compound	space group	system	functional	result	observed
B2GaInP4	Amm2, No. 38	-	r²SCAN	lowest q = 0 optical phonon frequency ν_opt (minus sign if imaginary) 68.28 cm⁻¹	-
Br3ClH3I2Li3	Cm, No. 8	-	r²SCAN	ε(0) 5.0	-
cooperite (platinum monosulfide)	-	-0.5% uniaxial strain along [100]	rev-vdW-DF2	lowest q = 0 optical phonon frequency ν_opt (minus sign if imaginary) 103.7 cm⁻¹	-
Nb2Pt	I4/mcm, No. 140	at 6 GPa	LDA	D(E) averaged from about 0.2 eV below to about 0.2 eV above E_F 0.958 states/eV per atom	-
1T-NbTe2	P-3m1	-1.5% uniaxial strain along [1-100]	r2SCAN+D3(BJ)	lowest q = 0 optical phonon frequency ν_opt (minus sign if imaginary) 112.3 cm⁻¹	-
Sc3WZn2	P4/mmm, No. 123	-	r2SCAN+D3(BJ)-ATM	D(E) averaged from about 0.4 eV below to about 0.4 eV above E_F 1.022 states/eV per atom	-
1T-tin(IV) selenide	P-3m1, No. 164	+1.5% uniaxial strain along [1-100]	QSGW	calculated bandgap energy 1.46 eV	unstrained SnSe2 (P-3m1): band gap = 1.23 eV (piezoreflectance and absorption)
Al2CuW	P4/mmm, No. 123	-	LDA	mean atomic volume 13.7 Å^3/atom	-